monoclinic In2BAsSb2 in Pm, no. 6 by PBE -> formation energy per atom 0.2 eV/atom
rhombohedral CaMn3O7 in R-3, no. 148 by PBE+U -> unit-cell parameter a 7.686 Å, unit-cell parameter c 16.58 Å
tetragonal ordered Ta0.5Nb0.5Se4 in P422, no. 89 by SCAN -> near-Fermi-level density of states (DOS, window half-width ≈ 0.2 eV) 0.242 states/eV per atom
trigonal PbSi3C2Ge2 in P3m1, no. 156, pressure: 15 GPa by PBEsol -> V/N 14 Å³ per atom
hexagonal Cu2NiTe3 in P-6m2, no. 187 by PBEsol (remark: doubtful) -> near-Fermi-level density of states (DOS, window half-width ≈ 0.4 eV) 0.665 states/eV per atom
GaAlAs2 in P-4m2 by PBEsol (remark: without LO-TO splitting) -> ω_max(Γ) 383 cm^-1
Ti in Fm-3m, +1.5% biaxial strain in the (110) plane by PBE -> mass per unit volume 4.508 g/cc, average nearest-neighbour interatomic distance 2.867 Å, shortest Ti–neighbor distance in the first coordination shell 2.867 Å, maximum distance from Ti to its first-shell neighbors 2.949 Å, out-of-plane strain ε⊥ for the (110) orientation -1.304 %; vs experiment: unstrained Ti (P63/mmc): density = 4.5 g/cm³ (298 K)
CoPt in Imm2 by PBE -> magnetic moment per atom 1.1 μB per atom; vs experiment: CoPt (tetragonal, P4/mmm): saturation moment per atom = 1.18 μB
tetragonal BaCa2PbSe in P4/mmm, no. 123 by PBE -> near-Fermi-level density of states (DOS, window half-width ≈ 0.2 eV) 0.226 states/eV per atom
TiSnS3Te in P3m1, +1% biaxial strain in the (0001) plane by PBE+D3(BJ) -> unit-cell parameter a 3.642 Å, unit-cell parameter c 11.88 Å, mass per unit volume 4.747 g/cc, average nearest-neighbour interatomic distance 2.558 Å, shortest Sn–neighbor distance in the first coordination shell 2.575 Å, maximum distance from Sn to its first-shell neighbors 2.579 Å
hexagonal W3VS4Se4 in P-6m2, no. 187 by PBEsol -> near-Fermi-level density of states (DOS, window half-width ≈ 0.4 eV) 0.227 states/eV per atom, near-EF spin polarization -17.51 %, largest local magnetic moment (spin contribution) 0.475 Bohr magnetons
rock-salt rubidium chloride in Fm-3m, no. 225 by LDA -> V/N 32 Å³ per atom; vs experiment: volume = 35.63 Å³/atom (diffraction)
rhombohedral nickel phosphorus triselenide in R3, no. 146, ε_biax = +0.75% in the (0001) plane by rev-vdW-DF2 -> largest local magnetic moment (spin contribution) 0.891 Bohr magnetons, strain energy per atom 1.002 meV atom⁻¹, mean in-plane stress (negative in compression) 1.058 GPa
tetragonal AuCuAl4 in I422, no. 97, under uniaxial strain of -1% in the [001] direction by PBEsol -> V/N 16 Å³ per atom
tetragonal Fe2Co3Pt3 in P4mm, no. 99, under uniaxial strain of -0.5% in the [100] direction by EAM (force field) -> strain energy per atom 0.099 meV atom⁻¹, longitudinal stress in uniaxial tension (+) or compression (−) -0.538 GPa
trigonal Ga2AlN3 in P3m1, no. 156, ε_biax = -0.75% in the (0001) plane by PBEsol -> computed direct band gap 2.365 eV; vs experiment: Ga2AlN3 (alloy, P63mc): band gap = 4.09 eV (film, photoluminescence peak)
Fe4Co5Ni in Cmmm by PBEsol -> computed bandgap 0.0 eV
monoclinic FeCrSiGe in P21, no. 4, ε_biax = +1% in the (100) plane by WC -> magnetic moment per atom 0.3 μB per atom
tetragonal ordered CdSe0.5Te0.5 in P-4m2, no. 115 by BLYP -> K0 35 GPa
trigonal Ge2SbAsTe5 in P3m1, no. 156 by rev-vdW-DF2 -> unit-cell parameter a 4.213 Å, unit-cell parameter c 16.87 Å, mass per unit volume 6.275 g/cc, average nearest-neighbour interatomic distance 2.958 Å, shortest Sb–neighbor distance in the first coordination shell 3.006 Å, maximum distance from Sb to its first-shell neighbors 3.177 Å
InGa6Sb7 in Imm2, +1.5% uniaxial strain along [010], other dimensions held by PBEsol -> strain energy per atom 1.771 meV atom⁻¹, longitudinal stress in uniaxial tension (+) or compression (−) 1.377 GPa
hexagonal Ni6TaGeSi in P-6, no. 174, at the lattice parameters of Pt6TaGeSi by PBEsol -> computed bandgap 0.0 eV
TiO2 in Pnma, +0.75% shear strain between [100] and [010] by PBEsol (remark: without LO-TO splitting) -> ω_max(Γ) 1008 cm^-1; vs experiment: unstrained TiO2 (rutile, P42/mnm): highest zone-centre phonon = 826 cm⁻¹ (Raman-active B2g mode)
Na6SiWO8 in P2, -1% biaxial strain in the (100) plane by PBEsol -> computed bandgap 3.1 eV